{"compound": "monoclinic BaSrNb4O12", "space_group": "P2/m", "method": "GGA-PBEsol", "conduction-band effective mass [mₑ]": 0.77}
{"compound": "GeSi6C7", "space_group": "Imm2", "method": "PET-OMat-S (machine-learned potential)", "bulk elastic modulus [GPa]": 201}
{"compound": "C4H9NO2Se", "space_group": "P-1", "method": "GW (G₀W₀@PBEsol)", "computed smallest direct gap [eV]": 6.754}
{"compound": "tetragonal AuAg4", "space_group": "I4/m", "method": "SevenNet-l3i5 (machine-learned potential)", "remark": "without LO-TO splitting", "highest-frequency Γ mode without LO–TO splitting [cm-1]": 137}
{"compound": "Fe2Ni", "space_group": "Immm", "method": "AM05", "magnetic moment per atom [μB per atom]": 1.94}
{"compound": "tetragonal BaSrCo4C4", "space_group": "I422", "method": "GGA-PBEsol", "cell volume per atom [Å³/atom]": 16.3}
{"compound": "NpAl2", "space_group": "Fd-3m", "method": "DFT-LDA", "average DOS within approximately ±0.2 eV of the Fermi level [states/eV per atom]": 1.923, "spin polarization near the Fermi level [%]": 64.52, "maximum local spin moment [μ_B]": 3.534, "experimental value": "ordered moment = 1.5 μB (cubic Laves phase (MgCu2 type), for Np, neutron diffraction or Mössbauer)"}
{"compound": "tetragonal ZrS", "space_group": "P4/nmm", "system": "-3% biaxial strain in the (110) plane", "method": "LAK", "cell volume per atom [Å³/atom]": 17.9, "experimental value": "unstrained ZrS (P4/nmm): volume = 19.88 Å³/atom (diffraction)"}
{"compound": "monoclinic PdTeO3", "space_group": "P2_1/m", "system": "+2% biaxial strain in the (001) plane, other dimensions held", "method": "N12", "computed smallest direct gap [eV]": 0.940}
{"compound": "orthorhombic TaNbAs2", "space_group": "Imm2", "system": "+2.4% biaxial strain in the (001) plane, other dimensions held", "method": "HSE", "computed VBM–CBM gap [eV]": 0.00}
{"compound": "hexagonal FeO", "space_group": "P6_3/mmc", "system": "spins up-up-down", "method": "HSE", "remark": "doubtful: the cells may be in different spin or electronic states, so their differences needn't come from the stated change", "maximum local spin moment [μ_B]": 3.619, "experimental value": "FeO (Fm-3m): ordered moment = 4.03 μB (for Fe, for the composition Fe₀.₉₉O, at 8 K, by neutron diffraction, on a powder)"}
{"compound": "cubic Cs2LiFeCl6", "space_group": "Fm-3m", "method": "DD-RSH-CAM", "remark": "not the ground state", "maximum local spin moment [μ_B]": 4.383}
{"compound": "orthorhombic Co5Al7", "space_group": "Amm2", "system": "+3% shear strain between [100] and [010]", "method": "GGA-PBEsol", "average DOS within approximately ±0.4 eV of the Fermi level [states/eV per atom]": 0.821, "spin polarization near the Fermi level [%]": -10.46, "maximum local spin moment [μ_B]": 0.295, "energy relative to the unstrained structure [meV per atom]": 3.806, "shear stress σ_s [GPa]": 3.250}
{"compound": "rhombohedral Ba2MgN6C6O6", "space_group": "R-3", "method": "Hartree-Fock", "computed VBM–CBM gap [eV]": 13.40}
{"compound": "cubic BaGeBr6", "space_group": "Fm-3m", "method": "GGA-PBEsol", "remark": "without LO-TO splitting", "highest-frequency Γ mode without LO–TO splitting [cm-1]": 204}
{"compound": "orthorhombic Fe5Zn", "space_group": "Cmmm", "method": "MACE-MPA-0 (machine-learned potential)", "remark": "without LO-TO splitting", "highest-frequency Γ mode without LO–TO splitting [cm-1]": 275}